| Formula | Space group | Case | Functional | Remark | Result | experiment |
|---|---|---|---|---|---|---|
| ZnCd3Se3S | Pm, #6 | - | revTPSS | doubtful: it includes the strain energy of another functional's geometry | excess enthalpy over a mechanical mixture of Pmm2 Cd3ZnSe4 and Pmm2 Cd3ZnS4 2.036 meV/atom | - |
| potassium sodium bromide (K2Na3Br5) | I4/mmm, #139 | Sr_K, 1/10 substitution | DFT (PBE) | - | theoretical widest band gap in the vicinity of the Fermi level 4.046 eV; theoretical occupied-unoccupied gap 0.000 eV | - |
| ZrTiO4 | I41/a | - | PET-MAD-S 1.6 (machine-learned potential) | doubtful: the cell and its end members may not have kept one structure | excess enthalpy over a mechanical mixture of P42/nmc ZrO2 and P42/nmc TiO2 -62.27 meV/atom | - |
| gallium arsenide (GaAs) | - | Sb_As, 1/16 substitution | PBE+D3 | - | theoretical occupied-unoccupied gap 0.000 eV | - |
| Ni2LaSiGe | Fmm2, #42 | - | PET-OMat-S (machine-learned potential) | - | excess enthalpy over a mechanical mixture of I4/mmm LaNi2Ge2 and I4/mmm LaNi2Si2 -0.338 meV/atom | - |
| Ge2BiSbTe5(010) | Cm, #8 | 9.2 Å thick film | hybrid DFT (HSE06) | doubtful: the step to a band edge, which was taken from another method's bands, may not hold here | theoretical smallest direct gap 0.290 eV | - |
| vanadium molybdenum carbide (VMoC) | Cm, #8 | Nb_V, doped with 25% niobium and biaxially strained by +1% in the (11-20) plane | DFT (LDA) | - | D(E) averaged from about 0.4 eV below to about 0.4 eV above EF 0.498 states/eV per atom | - |
| SnGeSi3 | R3m | Sb substituting for Sn (site 2 of 2), 1 in 6 | DFT (LDA) | doubtful: it includes the strain energy of another functional's geometry | energy of substitution 0.60 eV | - |
| Sb2SeTe2 | R3m, #160 | atomically thin sheet, layer count 3 | PBE+D3(BJ) | doubtful: the gap is so narrow that the bands may be crossed or inverted | theoretical smallest direct gap 0.153 eV | bulk Sb2SeTe2 (alloy, R-3m): band gap = 0.42 eV (98 K, FTIR) |
| TiSiC2 | R3m, #160 | Ti_i^{0}, 28-atom supercell | DFT (PBE) | doubtful: the moment doesn't fit the electron count, so bands are partly filled on this k-mesh | M_tot per cell 0.844 μB; largest atomic spin magnetic moment 0.200 μB | - |
| WSn2 | P6222 | (0001) surface, 7.5 Å film | DFT (PBE) | - | work function Φ 4.28 eV | - |
| R8 Si | R-3, #148 | V_Si^{0} (site 2 of 2), biaxially strained by -1% in the (0001) plane, supercell of 32 atoms, pure-element chemical potentials | modified Tersoff (force field) | - | ΔEf -2.01 eV | - |
| indium telluride (InTe) | P63/mmc, #194 | atomically thin sheet, layer count 2 | HSE06@PBE | - | theoretical band-gap energy 1.44 eV | InTe (P63/mmc): band gap = 1.8 eV (film, 2 layers, scanning tunnelling spectroscopy) |
| CaNiH3 | Pm-3m | - | revPBE | - | average volume per atom 9.0 Å3/atom | volume = 8.96 Å³/atom (diffraction) |
| Al2In4PSb5 | P3m1, #156 | P_In^{0} (site 3 of 4), pure-element reservoirs, 36-atom supercell | revTPSS | doubtful: it includes the strain energy of another functional's geometry | ΔEf 1.38 eV | - |
| Ta3Co8Al intermetallic | C2/m, #12 | - | RPBE | doubtful: it includes the strain energy of another functional's geometry | formation energy -0.25 eV atom⁻¹ | - |